DFT results

Sb2STe2 (space group P2/m), -2% uniaxial strain along [010] | PET-MAD-S 1.6+D3(BJ) (machine-learned potential) | strain energy per atom 2.064 meV/atom | applied uniaxial stress (σ > 0 for tension) -1.120 GPa
La4PS7 (space group P-4m2) | r²SCAN | V/N 22.7 Å3/atom
Ni12AlP3 (space group P4/mmm), at 3 GPa | HISS | V/N 10.1 Å3/atom
PtPdNi2 (space group R-3m), spins ferromagnetic | r²SCAN | mean density of states in a window of roughly ±0.4 eV centred on EF 1.071 states/eV per atom | spin polarisation near the Fermi level -43.79 % | largest local spin magnetic moment μ_spin 0.958 μB
gold diantimonide (space group Fm-3m) | PET-OMAD-S (machine-learned potential) | V/N 25.9 Å3/atom [measured: volume 24.57 Å³/atom (diffraction)]
Os3O6Br5Cl (space group Fmm2) | r²SCAN+D3(BJ) | mean density of states in a window of roughly ±0.4 eV centred on EF 0.659 states/eV per atom
NbIrCu4 (space group F-43m) | MS1 | calculated energy gap 0.00 eV
Hf2Sc4CuAu (space group Pmmm) | r²SCAN | longest Au bond length in the first coordination shell 3.203 Å
silver aluminum selenide (space group P-4m2), +1.5% biaxial strain in the (001) plane | HSE | calculated energy gap 1.75 eV [measured: unstrained AgAlSe2 (I-42d): band gap 2.55 eV]
C14H4S12 (space group P-1), +1% uniaxial strain along [010] | HSE06+D3 | calculated minimum direct band gap 2.163 eV | strain energy per atom 0.040 meV/atom | applied uniaxial stress (σ > 0 for tension) 0.131 GPa
BaPbMnZn2As2O2 (space group I4mm) | PBEsol+DMFT | calculated energy gap 0.98 eV
Ti3Nb4N7 (space group R-3m) | PET-OMat-S (machine-learned potential) | V/N 10.4 Å3/atom